{"formula": "LiRaPt2Al2", "sg": "P6_3/mmc", "case": "(10-13) surface", "xc": "r²SCAN+rVV10", "surface energy γ [J m⁻²]": 1.07}
{"formula": "Ba4Ge4H", "sg": "Pmm2", "xc": "r²SCAN+rVV10", "average volume per atom [A^3/atom]": 29.1}
{"formula": "AuTaS2", "sg": "P-6m2", "case": "(0001) surface", "xc": "DFT-PBE", "surface energy γ [J m⁻²]": 0.73}
{"formula": "ScHfV2Si2", "sg": "P4mm", "xc": "DFT (r2SCAN)", "calculated bandgap [eV]": 0.00}
{"formula": "Li3InO3", "sg": "R-3", "xc": "DFT (r2SCAN)", "average volume per atom [A^3/atom]": 10.0, "lab value": "Li3InO3 (P-3c1): volume 9.91 Å³/atom (diffraction)"}
{"formula": "Ba2CaBiO6", "sg": "Fm-3m", "xc": "DFT (r2SCAN)", "average volume per atom [A^3/atom]": 16.2}
{"formula": "YbNiGe", "sg": "Pnma", "case": "(210) surface", "xc": "RPBE", "RPBE energy barrier for NH3 dissociation from the molecularly adsorbed state [eV]": 1.18, "Ea(NH3(g) dissociative adsorption, RPBE) [eV]": 0.49, "E_ads(dissociated NH3, adjacent fragments, RPBE) [eV]": -0.51, "RPBE energy of the NH3 dissociation transition state relative to the gas-phase molecule and clean surface [eV]": 0.49, "adsorption energy of intact NH3 (RPBE) [eV]": -0.69}
{"formula": "KLuS2", "sg": "R-3m", "xc": "DFT (r2SCAN)", "average volume per atom [A^3/atom]": 24.8, "lab value": "volume 24.61 Å³/atom (301 K, diffraction)"}
{"formula": "HfO2: monoclinic HfO2 with 3 H added, in charge state +1, structure 74d034", "xc": "DFT (r2SCAN)", "energy relative to the starting structure [eV]": -0.22}
{"formula": "defect chalcopyrite ZnGa2S4", "sg": "I-4", "xc": "DD-RSH-CAM with spin-orbit coupling", "calculated DD-RSH-CAM Eg(min. direct) − Eg(fundamental) [eV]": 0.00}
{"formula": "HfBrCl", "sg": "P-3m1", "xc": "HSE06+D3", "calculated bandgap [eV]": 1.28}
{"formula": "RhGa (B2) evaluated at 1 on the Ga-richness scale", "xc": "PBE (five facets)", "area fraction of {100} facets [%]": 0.000, "surface share of the most exposed facets [%]": 59.0, "work function spread [meV]": 221, "mean value of the surface stress [N/m]": 2.34}